Q: What does PBEsol+SOC give for Au2Al in P63/mmc?
A: The D(E) averaged from about 0.2 eV below to about 0.2 eV above E_F is 0.237 states/eV per atom.

Task: estimate the r²SCAN result for Pt3AuPd2Cu6 intermetallic in I4mm, #107 ((100)-plane biaxial strain: +1.5%).
Answer: unit cell dimension c 21.04 angstrom, mass density 13.86 g/cm^3, ⟨d_NN⟩ 2.611 angstrom, smallest first-neighbour distance of copper 2.600 angstrom, d_max from Cu to its first coordination shell 2.800 angstrom and lattice strain Δd/d_0 of the (100) planes -1.854 %

Q: What does HSE give for Ga2AlB2N5 in R3m, #160 (P = 6 GPa)?
A: The theoretical direct band gap is 4.802 eV.

Q: What does optB88-vdW give for Ga4AlP5 (gallium aluminum phosphide) in I-4m2, #119?
A: The theoretical direct band gap is 1.586 eV.

Task: estimate the r²SCAN result for Sc2Y2GaN5 (scandium yttrium gallium nitride) in R-3m, #166.
Answer: theoretical band gap 0.7 eV

Task: estimate the r²SCAN result for ZrIr2Au intermetallic in P4/mmm, #123.
Answer: mass density 17.22 g/cm^3, ⟨d_NN⟩ 2.816 angstrom, cell parameter a 4.097 angstrom, unit cell dimension c 3.864 angstrom and ⟨d⟩ from the Au site to its 12 NNs 2.843 angstrom

Q: What does HSE give for Pb4S3 (lead sulfide) in R-3m, #166?
A: The cell volume per atom is 27 A^3/atom.

Task: estimate the GGA-PBEsol result for Al2SbP in I-42d, #122 (P = 0.5 GPa).
Answer: optical transition energy (median) 3.914 eV

Task: estimate the r²SCAN result for Pb2GeSe4 in P2_1/m, #11 (same cell size and shape as Ba2GeSe4).
Answer: theoretical direct band gap 1.190 eV
Measurements on unstrained Pb2GeSe4 (I-43d) find a band gap of 1.42 eV (optical).

Q: What does MACE-MPA-0 (machine-learned potential) give for V3CoNi3Si5 (vanadium cobalt nickel silicide) in R3m, #160?
A: The elastic stiffness constant C44 is 49.84 GPa, the Voigt-Reuss-Hill Poisson ratio ν_VRH is 0.345, the polycrystalline longitudinal sound velocity is 6.123 km/s, the polycrystalline transverse sound velocity is 2.980 km/s and the Debye temperature from elastic wave velocities is 418.4 K.

Task: estimate the r²SCAN result for silicon monoarsenide (SiAs) in Pnnm, #58 (P = 8 GPa).
Answer: D(E) averaged from about 0.2 eV below to about 0.2 eV above E_F 0.158 states/eV per atom

Task: estimate the PBEsol+DMFT result for Ti4MoSi3 (titanium molybdenum silicide) in Cmmm, #65 (P = 2 GPa).
Answer: largest persistent d-electron local moment in the paramagnet 0.170 Bohr magnetons, maximum instantaneous local moment of a d shell 1.681 Bohr magnetons and mass enhancement m*/m 1.176

Task: estimate the rVV10 result for 2H-TaSe2 in P63/mmc (-1.2% uniaxial strain along [1-100]).
Answer: D(E) averaged from about 0.2 eV below to about 0.2 eV above E_F 0.859 states/eV per atom, strain energy E_s 1.275 meV atom⁻¹ and uniaxial stress (tension positive) -1.512 GPa

Q: What does r²SCAN give for Ga2Al5Sb7 (gallium aluminum antimonide) in R3m, #160 ((0001)-plane biaxial strain: -1%)?
A: The electron effective mass m* is 0.12 m_0.

Task: estimate the r²SCAN result for RbTl2TaSe4 (rubidium thallium tantalum selenide) in I-42m, #121 (remark: without LO-TO splitting).
Answer: highest phonon wavenumber at q = 0 (without LO–TO splitting) 273 cm-1

Q: What does MS0 give for Pt5Zn3 intermetallic in Cmmm, #65?
A: The cell volume per atom is 14 A^3/atom.

Task: estimate the r²SCAN result for CoAl2 in Fm-3m.
Answer: ΔH_f -0.2 eV atom⁻¹

Task: estimate the rSCAN result for Mo4NiGaC2 (molybdenum nickel gallium carbide) in P-6m2, #187.
Answer: cell volume per atom 13 A^3/atom

Task: estimate the CHGNet 0.3.0 (machine-learned potential) result for Co4Ni5Pt in Amm2 (+5.4% shear strain between [100] and [001]).
Answer: strain energy E_s 8.236 meV atom⁻¹ and τ 4.516 GPa

Task: estimate the GGA-PBEsol result for Ba4Au2BiP (barium gold bismuth phosphide) in Pmmm, #47 (remark: without LO-TO splitting).
Answer: highest phonon wavenumber at q = 0 (without LO–TO splitting) 150 cm-1

Q: What does r²SCAN give for Cu2Ga2Sn in P-3m1?
A: The theoretical band gap is 0.0 eV.

Task: estimate the mBEEF result for LuSc2ZnN in P4/mmm.
Answer: ΔH_f -1.0 eV atom⁻¹

Q: What does GGA-PBEsol give for ScBiO3 (scandium bismuth oxide) in Cc, #9?
A: The theoretical band gap is 2.6 eV.

Task: estimate the r²SCAN result for Ge7Se6Te in C2/m, #12.
Answer: cell volume per atom 23 A^3/atom